LaO6PtSb (No. 149); r2SCAN; mass per unit volume 7.293 g/cc; average nearest-neighbor distance 2.051 Å; cell length a 5.279 Å; c-axis lattice parameter 5.206 Å; mean Pt-site bond distance (CN = 6) 2.022 Å
C22H12N2O2S (P-1), at 3 GPa; HSE06+D3(BJ); calculated Eg 1.18 eV
CaO2V (No. 12); PBEsol; cell volume per atom 11.1 A^3/atom
Co5NiPd4 (No. 156), -1% axial strain in the [1-100] direction; EAM (force field); cell volume per atom 12.8 A^3/atom
Cs3H2F (Cmcm); SevenNet-0 (machine-learned potential); Voigt–Reuss–Hill shear modulus 8.03 GPa; Young's modulus (Voigt–Reuss–Hill average) 18.85 GPa; highest Γ-point phonon frequency of the simulation cell 556.0 cm⁻¹; energy relative to the I4/mmm ordering 7.693 meV per atom; Poisson's ratio (Voigt–Reuss–Hill average) 0.174; vL (polycrystal) 2.375 km/s
zirconium(IV) sulfide (ZrS2) (No. 186), using the ZrSe2 cell parameters; GAM; calculated minimum direct band gap 1.701 eV
Ga4AlBP6 (P3m1); r2SCAN; calculated Eg 0.96 eV
Mo2Se8TaV (No. 156), +0.75% axial strain in the [11-20] direction; r2SCAN+rVV10; calculated Eg 0.00 eV
La2LiMgRh2Si4 (No. 21); r2SCAN+rVV10; near-Fermi-level density of states (DOS, window half-width ≈ 0.2 eV) 0.588 states/eV per atom
Ge6SiSn5 (No. 156), -3% biaxial strain parallel to (0001), zero out-of-plane strain; LDA; near-Fermi-level density of states (DOS, window half-width ≈ 0.4 eV) 0.085 states/eV per atom
AgO6PdPt2 (No. 65), (001) biaxial strain, ε = +2.4%; PET-MAD-S 1.6 (machine-learned potential); energy relative to the unstrained structure 13.90 meV per atom; mean in-plane stress σ∥ (positive = tensile) 7.684 GPa
Y2Pd12BiP (I4/mmm); PBEsol; ΔEf -0.51 eV/atom
chalcopyrite copper gallium disulfide, +1.5% axial strain in the [100] direction; PBEsol; cell volume per atom 18.4 A^3/atom; vs observed: unstrained CuGaS2 (I-42d): volume = 18.72 Å³/atom (diffraction)
Mn3Co2PtIr2 (Fmm2), on the lattice of Mn3Co2PtNi2; HSE06 (remark: doubtful: the cells may be in different spin or electronic states, so their differences needn't come from the stated change); near-Fermi-level density of states (DOS, window half-width ≈ 0.4 eV) 0.393 states/eV per atom; largest single-site spin moment (m_max) 3.799 μB
BaIn6Mg2Sr (No. 21), -4.5% biaxial strain parallel to (001), zero out-of-plane strain; PET-OMat-S (machine-learned potential); energy relative to the unstrained structure 35.74 meV per atom; mean in-plane stress σ∥ (positive = tensile) -4.831 GPa
CrPt3Te8 (No. 12); HSE12s; magnetic moment 0.23 Bohr magnetons per atom
BrCl2Rb (No. 166); PET-OMAD-S (machine-learned potential); ΔEf -1.13 eV/atom; vs observed: BrCl2Rb (phase not stated): formation enthalpy = -1.26 eV/atom (298 K)
Au2Ba (No. 191); PET-OMat-S (machine-learned potential); bulk modulus K 44 GPa
C40 titanium disilicide (No. 180), (10-10) biaxial strain, ε = -1%; r2SCAN+D3(BJ); near-Fermi-level density of states (DOS, window half-width ≈ 0.2 eV) 0.358 states/eV per atom; energy relative to the unstrained structure 3.790 meV per atom; mean in-plane stress σ∥ (positive = tensile) -4.503 GPa
CuO4SnZn2 (No. 44), 8 GPa; r2SCAN+D3(BJ); cell volume per atom 12.3 A^3/atom
CdIr2Sc (No. 225); PET-OMat-S (machine-learned potential) (remark: without LO-TO splitting); maximum zone-center phonon frequency (no LO-TO splitting) 216 cm⁻¹
AlGa2HfZn3 (No. 15); r2SCAN; calculated Eg 0.00 eV
MoFeIr2 (P4/mmm), +1.2% uniaxial strain along [001]; r2SCAN; cell length a 3.768 Å; c-axis lattice parameter 3.819 Å; mass per unit volume 16.42 g/cc; average nearest-neighbor distance 2.664 Å; minimum first-shell coordination distance d_min of Mo 2.664 Å; distance from Mo to its farthest first-shell neighbor 2.682 Å
Lu2MoW (No. 99), (100) biaxial strain, ε = -2%; r2SCAN; near-Fermi-level density of states (DOS, window half-width ≈ 0.2 eV) 0.718 states/eV per atom; average band velocity magnitude at EF 3.707 10⁵ m/s; energy relative to the unstrained structure 12.26 meV per atom; mean in-plane stress σ∥ (positive = tensile) -4.401 GPa